{"formula": "Ge1 Si2", "sg": "#164", "case": "(0001) plane strained biaxially by +3.6%", "xc": "GFN1-xTB (tight binding)", "calculated minimum vertical band gap [eV]": 0.928}
{"formula": "Co1 Ga3", "sg": "#136", "case": "-1% axial strain in the [001] direction", "xc": "GGA-PBEsol", "remark": "doubtful: the average over energy may be far from the value at the Fermi level itself, and can even change the other way", "DOS within ~0.4 eV of EF [states/eV per atom]": 0.334}
{"formula": "Cd1 Pb1 Se1 Te1", "sg": "#25", "xc": "PET-OMat-S+D3(BJ) (machine-learned potential)", "volume [Å^3/atom]": 37}
{"formula": "body-centered cubic Nb", "case": "external pressure of 12 GPa", "xc": "GGA-PBE", "volume [Å^3/atom]": 17, "measured": "Nb (Im-3m) at ambient pressure: volume 18.07 Å³/atom (diffraction)"}
{"formula": "Ba1 Ca1 O6 Pb2", "sg": "#123", "xc": "LDA", "density [g cm⁻³]": 7.794, "⟨dNN⟩ [angstrom]": 2.252, "lattice parameter a [angstrom]": 4.186, "lattice parameter c [angstrom]": 8.361, "average nearest-neighbor distance at the 6-coordinate Pb site [angstrom]": 2.093}
{"formula": "anatase IrO₂", "xc": "r²SCAN", "DOS within ~0.2 eV of EF [states/eV per atom]": 0.585, "arithmetic mean of the Voigt and Reuss shear moduli [GPa]": 81.73, "Hill Young's modulus EH [GPa]": 217.5, "E − E_rutile [meV atom⁻¹]": 318.4, "isotropic Poisson ratio (VRH)": 0.331, "longitudinal wave speed cL in a polycrystal [km/s]": 5.602}
{"formula": "Ba2OTe", "sg": "R-3m", "case": "+1.5% biaxial strain in the (11-20) plane, other dimensions held", "xc": "GGA-PBE", "strain energy [meV atom⁻¹]": 3.295, "⟨σ∥⟩ (tension positive) [GPa]": 1.176}
{"formula": "Li1 O6 P1 Te1", "sg": "#74", "xc": "GGA-PBEsol", "remark": "doubtful", "hole effective mass (harmonic mean over directions) [m₀]": 2.080}
{"formula": "Hf1 Se6 Ti1 Zr1", "case": "two-dimensional crystal, under an in-plane biaxial strain of +0.75%", "xc": "WC", "valence band maximum below the vacuum level [eV]": 5.4}
{"formula": "K2Ag2SeTe", "sg": "P4mm", "case": "+0.8% uniaxial strain along [001]", "xc": "GGA-PBE", "strain energy [meV atom⁻¹]": 0.146, "uniaxial stress (tension positive) [GPa]": 0.197}
{"formula": "Au", "sg": "#225", "xc": "SevenNet-0 (machine-learned potential)", "volume [Å^3/atom]": 18, "measured": "volume 16.96 Å³/atom (diffraction)"}
{"formula": "As1 Ga3 P2", "sg": "#156", "xc": "GGA-PBEsol", "arithmetic mean of the Voigt and Reuss shear moduli [GPa]": 49.79, "Hill Young's modulus EH [GPa]": 123.6, "stiffness matrix element C11 [GPa]": 154.8, "stiffness matrix element C12 [GPa]": 47.15, "stiffness matrix element C13 [GPa]": 37.03}